Simulation summary

Calculations on orthorhombic Ag-Cu-Al compound Ag2CuAl5 (Cmmm, orthorhombic) (-2.25% biaxial strain in the (010) plane, other dimensions held) with PBEsol yield a density of electronic states g(E) within roughly 0.2 eV on either side of the Fermi level of 0.335 states/eV per atom, an elastic strain energy of 13.51 meV atom⁻¹ and a ⟨σ∥⟩ (tension positive) of -6.451 GPa.
Calculations on tetragonal Ba4SnH10 (barium tin hydride) (I4/m, tetragonal) with r²SCAN yield an enthalpy of formation of -0.32 eV/atom.
Calculations on rhombohedral ordered PbSe0.8Te0.2 (R3m, rhombohedral) with HSE06 yield a theoretical electronic band gap of 1.45 eV.
Calculations on orthorhombic PbCdSn2Se4 (lead cadmium tin selenide) (Fmmm, orthorhombic) with PBEsol yield a theoretical electronic band gap of 0.00 eV.
With WC, we obtain for monoclinic Bi1 Br1 Cl1 O4 Sb1 Sr2 (Pm, monoclinic) (at 2 GPa) a theoretical electronic band gap of 3.23 eV.
Calculations on cubic aluminum (Fm-3m, cubic) with LDA yield a density of electronic states g(E) within roughly 0.2 eV on either side of the Fermi level of 0.406 states/eV per atom and an average Fermi velocity of 14.31 10⁵ m/s.
Calculations on hexagonal Cl2 F1 La1 (P63/mmc, hexagonal) (+1.6% biaxial strain in the (0001) plane, other dimensions held) with r²SCAN+D3(BJ) (remark: doubtful: two programs disagree under rev-vdW-DF2) yield a theoretical electronic band gap of 4.60 eV.
Calculations on cubic Ge1 Mg2 S4 (Fd-3m, cubic) with r²SCAN yield an electron effective mass m* of 0.16 m0.
Calculations on orthorhombic Ti-Co compound Ti3Co5 (Cmmm, orthorhombic) (+1% uniaxial strain along [001]) with LDA yield a density of electronic states g(E) within roughly 0.2 eV on either side of the Fermi level of 0.740 states/eV per atom and a maximum site-projected spin moment of 0.000 μ_B.
Calculations on Cu6ZnO8 (Fm-3m) (-1.5% uniaxial strain along [111], other dimensions held) with LDA yield a theoretical electronic band gap of 0.00 eV.
Calculations on a two-dimensional crystal of Pt1 Se2 Ta1 Te2 with r²SCAN yield a theoretical electronic band gap of 0.00 eV.
Calculations on KNp2Se6 (Immm) with r²SCAN yield a net spin moment of 0.78 μB per atom.
With PBEsol, we obtain for tetragonal Hf-Co-In compound HfCoIn5 (P4/mmm, tetragonal) (remark: without LO-TO splitting) a highest phonon wavenumber at q = 0 (without LO–TO splitting) of 211 cm^-1.
With r²SCAN, we obtain for tetragonal BeZnSn2As4 (beryllium zinc tin arsenide) (I-42m, tetragonal) a cell length a of 5.782 angstrom, a unit cell dimension c of 11.37 angstrom, a ρ_calc of 5.344 g/cc and a nearest-neighbor distance averaged over all atoms of 2.390 angstrom.
With PBEsol, we obtain for rhombohedral Fe-Sn compound Fe3Sn2 (R-3m, rhombohedral) a density of electronic states g(E) within roughly 0.2 eV on either side of the Fermi level of 0.565 states/eV per atom, a spin polarization around the Fermi energy of 10.18 % and a maximum site-projected spin moment of 2.061 μ_B. As measured, Fe3Sn2 (R-3m) has an ordered moment of 2.1 μB (single crystal, for Fe, 5 K, saturation magnetization per Fe).
With PBEsol, we obtain for tetragonal Fe4TiSi3 (iron titanium silicide) (P4/mmm, tetragonal) a density of electronic states g(E) within roughly 0.2 eV on either side of the Fermi level of 0.260 states/eV per atom.
Calculations on Mg3Y3AgCuZn (P-6) with PBEsol yield an enthalpy of formation of -0.26 eV/atom.
Calculations on cubic Ir-Cd compound Ir3Cd7 (Im-3m, cubic) (-1% biaxial strain in the (111) plane) with OFR2 yield a density of electronic states g(E) within roughly 0.4 eV on either side of the Fermi level of 0.493 states/eV per atom.
Calculations on orthorhombic zinc metasilicate (Ibam, orthorhombic) (+2% uniaxial strain along [001], other dimensions held) with r²SCAN yield a nearest-neighbor distance averaged over all atoms of 1.695 angstrom, a minimum first-shell coordination distance d_min of Si of 1.625 angstrom and a longest center-to-vertex distance in the Si coordination polyhedron of 1.643 angstrom.
With SevenNet-0+D3(BJ) (machine-learned potential), we obtain for monoclinic Cs1 Na2 O1 Se3 Ta1 (Cm, monoclinic) an arithmetic mean of the Voigt and Reuss shear moduli of 7.84 GPa, a Young's modulus (Voigt–Reuss–Hill average) of 20.36 GPa, a ν_VRH of 0.298, an aggregate compressional wave velocity VP of 2.465 km/s, a transverse acoustic velocity vT in polycrystalline form of 1.322 km/s and an elastic-constant Debye temperature TD of 144.2 K.
With r²SCAN, we obtain for monoclinic MgBeZn4S6 (magnesium beryllium zinc sulfide) (Cm, monoclinic) (-2% uniaxial strain along [100]) an electron effective mass m* of 0.25 m0.
Calculations on tetragonal Fe-Co-Ni compound Fe3CoNi12 (P4/mmm, tetragonal) with HISS yield a net spin moment of 1.36 μB per atom.
Calculations on trigonal F6 Ge1 Li1 Rb1 (P312, trigonal) with PBEsol yield an index of refraction n for 193 nm light of 1.615, an absorption index k at 193 nm of 0.006, a long-wavelength index of refraction (isotropic average) of 1.392 and a refractive index difference ne − no of -0.005.
With HSE06+D3, we obtain for rhombohedral CdSc2S4 (cadmium scandium sulfide) (R-3m, rhombohedral) a V/N of 21.3 Å³/atom.